Simulation summary

## ordered In₀.₅Al₁.₅O₃ (Cm)
PBE results
hole conductivity effective mass (directional harmonic mean): 5.545 m_e

## BiTe (P6₃/mmc), initially NiAs-type
PBE+D3(BJ) results
compression modulus: 49 GPa

## ordered HgSe₀.₈Te₀.₂ (I4̄m2), +1.5% strain applied along the [100] axis
PBEsol results
mean atomic volume: 30.2 A^3/atom

## ordered Ba₀.₅Sr₀.₅ZrO₃ (P4/mmm)
LDA results
mean atomic volume: 13.9 A^3/atom

## ZrMoSe4 (P2/m)
rev-vdW-DF2 results
D_calc: 6.332 g cm⁻³
mean nearest-neighbor separation: 2.600 Å
lattice parameter a: 6.084 Å
unit-cell parameter b: 3.516 Å
unit-cell parameter c: 6.167 Å
lattice parameter β (conventional cell): 90.06 °

## RuFeS₄ (P2/m)
LDA results
remark: doubtful
hole conductivity effective mass (directional harmonic mean): 0.850 m_e

## rock salt AgF
r2SCAN+SOC results
theoretical band-gap energy: 0.00 eV
lab value: band gap = 2.8 eV

## FeNiB₈ (C2/m)
PET-OMat-S (machine-learned potential) results
Hill shear modulus: 123.6 GPa
aggregate Young's modulus Y (VRH): 314.7 GPa
ν (Hill average): 0.273
aggregate compressional wave velocity VP: 9.464 km s⁻¹
speed of sound (shear waves, polycrystal): 5.286 km s⁻¹
Debye temperature from elastic constants: 893.2 K

## InTe, nanosheet
HSEsol results
electron affinity χ: 3.61 eV

## thiospinel CuCr₂S₄, I41/amd starting geometry
MS2 results
remark: doubtful: it includes the strain energy of another functional's geometry
formation energy per atom: -0.77 eV/atom

## YAlN₂ (P4̄m2)
PBEsol results
minimum optical phonon frequency ω_min at the Γ point (imaginary modes negative): 237.8 cm-1
average ε∞: 6.447
long-wavelength refractive index n∞ averaged over polarisation directions: 2.539
refractive index difference ne − no: 0.082

## Y₂Sc₂InN₅ (I4mm)
PBEsol results
theoretical band-gap energy: 0.21 eV

## AlPO₄ (I4̄), under biaxial strain of -2.25% in the (001) plane, other dimensions fixed
MACE-MPA-0 (machine-learned potential) results
minimum optical phonon frequency ω_min at the Γ point (imaginary modes negative): 124.5 cm-1

## CoAuSn₄ (C2/m)
WC results
theoretical band-gap energy: 0.00 eV

## AgAl (P6̄m2), +1.6% strain applied along the [0001] axis
PBE results
mean atomic volume: 17.0 A^3/atom
lab value: unstrained AgAl (R-3m): volume = 17.18 Å³/atom (diffraction)

## Ta₃SiC₄ (P4̄3m), +2% strain applied along the [001] axis
PBEsol results
mean atomic volume: 13.1 A^3/atom

## ordered Ba₀.₅Sr₀.₅Bi₂O₆ (P2/m)
MACE-MPA-0+D3(BJ) (machine-learned potential) results
compression modulus: 64 GPa

## ZrSi₂N₄ (R3m), under biaxial strain of +3.6% in the (0001) plane, other dimensions fixed
PBEsol results
mean nearest-neighbor separation: 1.885 Å
longest N–X distance (X = first-shell neighbor): 2.230 Å

## LaSbRu₂O₆ (R3)
BLYP results
remark: doubtful: it includes the strain energy of another functional's geometry
formation energy per atom: -1.54 eV/atom

## M'-DyTaO₄
PBE0 results
magnetic moment: 0.83 μB per atom

## Al3AsSb2 (P3m1)
PBEsol results
me*: 0.10 m_e

## MoSn₃S₈ (R3̄m)
PBE results
lattice parameter a: 7.500 Å
unit-cell parameter c: 17.77 Å
D_calc: 4.078 g cm⁻³
mean nearest-neighbor separation: 2.511 Å
d_min(Sn–first shell): 2.617 Å
longest Sn–X distance (X = first-shell neighbor): 2.629 Å

## Ga₃P₂As (P3m1), +2.25% strain applied along the [0001] axis
GFN1-xTB (tight binding) results
strain energy: 3.935 meV/atom
uniaxial stress (+ tensile, − compressive): 2.434 GPa

## Cd3SSeTe (P3m1), -3% biaxial strain in the (11-20) plane
Stillinger-Weber (force field) results
mean atomic volume: 27.5 A^3/atom

## ordered W₀.₇₅Mo₀.₂₅S₁.₅Te₀.₅ (Pm), biaxial ε∥ = -0.75%, (001) plane
PBE0@PBE results
theoretical lowest direct band-gap energy E_dir: 2.498 eV

## Sb₂SSeTe (R3m), biaxial ε∥ = +0.75%, (0001) plane
LDA results
theoretical band-gap energy: 0.40 eV

## HfPt5 (F-43m), at 10 GPa
PBE results
mean atomic volume: 16.2 A^3/atom

## HfSnS₂Se₂, nanosheet, +3% in-plane biaxial strain
PBEsol results
theoretical lowest direct band-gap energy E_dir: 0.384 eV

## LaAgOSe (P3m1)
r2SCAN+D3(BJ)-ATM results
me*: 0.18 m_e

## cubic SrSnO₃
GW (G0W0@LDA) results
theoretical band-gap energy: 3.20 eV
lab value: SrSnO3 (orthorhombic perovskite, Pnma): band gap = 4.27 eV (indirect)

## ZrCoH₃ (Cmcm), ferromagnetic
PBE results
near-Fermi-level density of states (DOS, window half-width ≈ 0.2 eV): 0.407 states/eV per atom
DOS spin polarization near EF: 5.58 %
largest single-site spin moment (m_max): 0.509 μB

## Pb₂ZnS₂Se (P3m1)
PET-OMAD-S (machine-learned potential) results
compression modulus: 62 GPa